wurtzite ZnSe / PET-OMAD-S (machine-learned potential) / G$_{Hill}$: 29.04 GPa / E$_{VRH}$: 75.71 GPa / elastic modulus C$_{11}$: 106.1 GPa / elastic modulus C$_{12}$: 49.12 GPa / elastic modulus C$_{13}$: 36.73 GPa / elastic modulus C$_{33}$: 120.3 GPa [experiment: ZnSe (F-43m): shear modulus = 28.9 GPa (polycrystal, ultrasonic pulse-echo overlap), Young's modulus = 70.97 GPa]
sinoite (Si$_{2}$N$_{2}$O), at 4 GPa / DFT (PBEsol) / G$_{Hill}$: 91.39 GPa / E$_{VRH}$: 213.3 GPa / Poisson's ratio ν$_{H}$ in the Hill approximation: 0.167 / polycrystalline longitudinal elastic wave velocity v$_{l}$: 8.925 km s⁻¹ / shear sound speed (polycrystalline): 5.644 km s⁻¹ [experiment: Si2N2O (Cmc21) at ambient pressure: shear modulus = 92 GPa (ceramic, hot-pressed), Young's modulus = 220 GPa (ceramic, hot-pressed), Poisson's ratio = 0.2 (polycrystal, 100% dense, ultrasonic pulse-echo overlap and resonance)]
Ir3 Rh1 (space group Pm-3m, cubic) / PET-OMAD-S (machine-learned potential) / G$_{Hill}$: 238.3 GPa / E$_{VRH}$: 587.7 GPa / highest phonon frequency at q = 0 for the cell used in the calculation: 212.9 1/cm / ΔH$_{mix}$ from the Fm-3m end members Ir and Rh: -8.277 meV atom⁻¹ / Poisson's ratio ν$_{H}$ in the Hill approximation: 0.233 / polycrystalline longitudinal elastic wave velocity v$_{l}$: 5.810 km s⁻¹
B11 TiAg (space group P4/nmm) / PET-OMAD-S (machine-learned potential) / G$_{Hill}$: 32.35 GPa / E$_{VRH}$: 88.48 GPa / elastic modulus C$_{11}$: 188.1 GPa / elastic modulus C$_{12}$: 48.06 GPa / elastic modulus C$_{13}$: 91.25 GPa / elastic modulus C$_{33}$: 165.0 GPa
wulfenite (PbMoO$_{4}$) (space group I4$_{1}$/a, tetragonal) / PET-OMAD-S (machine-learned potential) / G$_{Hill}$: 24.62 GPa / E$_{VRH}$: 66.09 GPa / elastic modulus C$_{11}$: 107.0 GPa / elastic modulus C$_{12}$: 67.06 GPa / elastic modulus C$_{13}$: 50.10 GPa / elastic modulus C$_{33}$: 88.76 GPa [experiment: shear modulus = 25.05 GPa (298 K, Hill average from single-crystal elastic constants, ultrasonic pulse), Young's modulus = 66 GPa, C11 = 109.2 GPa (experiment of Coquin 1971), C12 = 68.3 GPa (experiment of Coquin 1971), C13 = 53 GPa (wulfenite, 298 K), C33 = 95.2 GPa (single crystal, 293 K)]
C2 Si1 Zr1 (space group P6$_{3}$mc, hexagonal) / PET-OMAD-S (machine-learned potential) / G$_{Hill}$: 56.21 GPa / E$_{VRH}$: 151.0 GPa / elastic modulus C$_{11}$: 260.1 GPa / elastic modulus C$_{12}$: 99.40 GPa / elastic modulus C$_{13}$: 103.8 GPa / elastic modulus C$_{33}$: 312.4 GPa
Al2 As2 In1 Sb1 (space group I-4m2, tetragonal) / PET-OMAD-S (machine-learned potential) / G$_{Hill}$: 28.92 GPa / E$_{VRH}$: 74.12 GPa / elastic modulus C$_{11}$: 103.0 GPa / elastic modulus C$_{12}$: 23.21 GPa / elastic modulus C$_{13}$: 43.67 GPa / elastic modulus C$_{33}$: 82.01 GPa
rock-salt NaF (space group Fm-3m, cubic) / DFT (PBE) / G$_{Hill}$: 29.52 GPa / E$_{VRH}$: 72.70 GPa / elastic modulus C$_{11}$: 91.64 GPa / elastic modulus C$_{12}$: 21.89 GPa / elastic modulus C$_{44}$: 26.40 GPa / Poisson's ratio ν$_{H}$ in the Hill approximation: 0.232 [experiment: shear modulus = 31 GPa (polycrystal, 298 K), Young's modulus = 77 GPa (polycrystal, 298 K), C11 = 97.1 GPa (single crystal), C12 = 22.9 GPa (4.2 K), C44 = 28 GPa (single crystal, 298 K, adiabatic), Poisson's ratio = 0.233 (298 K, adiabatic, Hill average of single-crystal elastic constants, ultrasonic)]